1. ScCuSi (P-62m): DFT-r2SCAN ratio of the two largest principal plasma energies (smaller/larger) 0.64, planar-surface α_s 49 %, daylight transmittance at a film thickness of 10 nm 25 %, localized surface plasmon resonance quality factor −ε_1/ε_2 at 633 nm 0.00, reflectivity at 633 nm 49 %, absolute reflectance anisotropy between polarizations at 633 nm 0 points
2. Ni2GeO4 (Fd-3m): r2SCAN+U energy gain of noncollinear order over the lowest collinear state 0.6 meV per magnetic atom, energy gain of noncollinear order at fixed geometry 0.6 meV per magnetic atom, noncoplanar energy gain ΔE vs. the lowest collinear or coplanar spin arrangement 0.0 meV per magnetic atom, energy lowering from the trial's own spin structure to the most stable one found, whether collinear or non-collinear 1.2 meV per magnetic atom, ∠(S_i, S_j) for the closest spins that are neither parallel nor antiparallel 45 deg, net magnetisation per magnetic atom with non-collinear spins allowed 0.00 μ_B
3. Ge5Te6 (R-3m): DFT-r2SCAN modulus of elasticity in shear 8 GPa, modulus of elasticity 23 GPa
4. Fe4 Mn1 (Fmmm): r2SCAN+DMFT at 600 K with a fixed double counting visible light transmittance of a 10 nm metal film (DMFT) 17 %, E_g from paramagnetic DMFT optics 0.0 eV, DMFT optical spectral weight below 0.5 eV relative to band theory 58 %, DMFT absorption coefficient at 5000 nm 37.4 per μm, DMFT reflectance at 5000 nm 88 %, flat-surface solar absorptivity calculated by DMFT 29.1 %
5. In3AlP4 (P-43m): r2SCAN+rVV10 lattice thermal conductivity along the a axis at 300 K from the Boltzmann transport equation with r2SCAN 37.70 W/(m K), κ_L along b at 300 K (r2SCAN, phonon BTE) 37.70 W/(m K), lattice thermal conductivity along the c axis at 300 K (BTE, r2SCAN) 37.70 W/(m K), phonon mean free path at which the normalized cumulative κ_L reaches 0.5 (BTE with r2SCAN, T = 300 K) 430.0 nm, average lattice thermal conductivity κ_L at 300 K without isotope scattering (Boltzmann transport equation, r2SCAN) 37.96 W/(m K), Γ_4ph/Γ_total of heat-carrying phonons at 300 K (r2SCAN, BTE) 20.6 %
6. Cu1 Fe2 Nb3 O12 (P-1): r2SCAN+U total magnetic moment per atom 0.0 Bohr magnetons per atom
7. Be1 Hg2 Te3 (Cmc2_1): DFT-HSE06 formation energy per atom -0.3 eV atom⁻¹
8. Ge1 In2 Te1 (I-42d): r2SCAN with spin-orbit coupling signed inversion gap at the r2SCAN level (positive if normal, negative if inverted) 0.17 eV
9. Al4 Ca1 Mg8 (I4/mmm): DFT-r2SCAN ρ(300 K) for 8 nm × 8 nm wire (r2SCAN, SOC-corrected where applicable) 17.8 μΩ cm, electron Drude lifetime τ_D at T = 300 K from r2SCAN, with spin–orbit correction if any 13.1 fs, ρ_ph(77 K) from Ziman's formula (r2SCAN, with any SOC correction) 1.87 μΩ cm, ħω_p (r2SCAN, incl. any SOC correction) 5.11 eV, temperature coefficient of the phonon-limited resistivity at 300 K (r2SCAN, with any spin-orbit correction) 0.376 % per K, r2SCAN electrical resistivity anisotropy ratio (max/min, including any SOC correction) 1.96
10. In1 Na1 S2 (I-42d): r2SCAN+rVV10 K_0 29 GPa
11. Al1 Ga1 Sb2 (R3m): TASK theoretical direct–fundamental bandgap difference (TASK) 0.00 eV
12. lithium chloride (P6_3mc), (20-21) face: DFT-r2SCAN surface energy per unit area 0.3 J m⁻²
13. Sn1 Ta1 Ti2 (Cmcm): DFT-r2SCAN total magnetic moment per atom 0.0 Bohr magnetons per atom
14. orthorhombic gallium iron oxide: r2SCAN+U total magnetic moment per atom 0.0 Bohr magnetons per atom; vs measured: saturation moment per atom 0.09 μB (orthorhombic Pc2_1n, ceramic, 5 K, vibrating sample magnetometry)
15. perovskite dysprosium indate: DFT-r2SCAN average volume per atom 13 Å3/atom
16. ScNbNi2Sn2 (R3m): DFT-r2SCAN modulus of elasticity in shear 78 GPa, modulus of elasticity 194 GPa
17. BaLaCuTe3 (Pnma): HSEsol average volume per atom 33 Å3/atom; vs measured: volume 32.60 Å³/atom (diffraction)
18. B4 Fe1 Gd1 (Pbam): DFT-r2SCAN average volume per atom 10 Å3/atom
19. barium monosulfide (Pm-3m): DFT-r2SCAN average volume per atom 29 Å3/atom; vs measured: BaS (Fm-3m): volume 32.58 Å³/atom (diffraction)
20. S1 Sb1 Sc2 (R-3m): DFT-r2SCAN ρ 4.75 g cm⁻³, energy relative to competing phases 75 meV atom⁻¹, E_coh per atom 4.94 eV atom⁻¹, total DOS at the Fermi energy 0.47 per eV per atom
21. As4 Ca1 Ga2 Sn1 (I-42m): r2SCAN+rVV10 average volume per atom 27 Å3/atom
22. Hf4 N5 Zr1 (I4/m): DFT-PBEsol room-temperature resistivity 12 μΩ cm
23. Ge1 Hf1 Se3 (Pnma): r2SCAN+rVV10 total magnetic moment per atom 0.0 Bohr magnetons per atom
24. Lu2GeI2 (R-3m): DFT-HSE06 theoretical E_g 0.6 eV
25. GdOCl (P4/nmm): DFT-r2SCAN formation energy per atom -3.4 eV atom⁻¹; vs measured: formation enthalpy -983.7 kJ/mol (tetragonal, 298 K)
26. Ca1 Pd5 (P6/mmm): DFT-r2SCAN formation energy per atom -0.4 eV atom⁻¹
27. scheelite praseodymium vanadate: DFT-r2SCAN modulus of elasticity in shear 55 GPa, modulus of elasticity 147 GPa
28. Ba4GaSn3 (Pmm2): DFT-r2SCAN average volume per atom 39 Å3/atom
29. Ce3 Pt3 Sb4 (I-43d): AMSET without the carriers' screening of phonons (r2SCAN's bands fitted to HSE06's, with spin-orbit coupling) POP share of the total electron scattering rate at 600 K (pure crystal) 93 %, best-to-worst-axis S²σ ratio at 600 K from AMSET, at the electron concentration that maximizes the best-axis S²σ 1.0, maximum n-type power factor along the best axis at 600 K (AMSET) 7.6 μW/(cm K²), electrical conductivity at an electron concentration of 10¹⁹ cm⁻³ and 600 K (AMSET) 13 S/cm, μ_e (n = 10¹⁹ cm⁻³, 600 K, AMSET) 4 cm² V⁻¹ s⁻¹
30. calcium pyroniobate (P-1), temperature: 300: DFT-HSE06 largest principal value of the lattice thermal conductivity tensor at 300 K (HSE06, phonon BTE) 3.44 W/(m K), isotropic average of κ_l at 300 K in the absence of isotopic disorder (HSE06 Boltzmann transport calculation) 2.50 W/(m K), fractional four-phonon scattering rate Γ_4/Γ_tot of heat-carrying phonons at 300 K from the HSE06 Boltzmann transport equation (BTE) 10.6 %, cutoff MFP giving half of the total lattice thermal conductivity at 300 K by the BTE with the HSE06 hybrid functional 14.5 nm, κ_L along a at 300 K (HSE06, BTE) 2.52 W/(m K), lattice thermal conductivity κ_b at 300 K from HSE06 BTE calculations 3.26 W/(m K)
31. sinoite (disilicon dinitride oxide), (221) face: DFT-r2SCAN (remark: may be polar) surface energy per unit area 2.6 J m⁻²
32. Cd5 Rh1 Tb6 (Immm): DFT-r2SCAN (remark: 4f moments left out) total magnetic moment per atom 0.0 Bohr magnetons per atom